## CdO (Fm-3m)
DFT (PBEsol) results
longitudinal speed of sound: 5.05 km/s
transverse speed of sound: 2.43 km/s
Debye temperature: 346 K
expt.: Debye temperature = 450 K

## B20 FeSi
MS2 results
longitudinal speed of sound: 8.58 km/s
transverse speed of sound: 5.18 km/s
Debye temperature: 775 K
expt.: Debye temperature = 690 K (from elastic constants, ultrasonic elastic constants)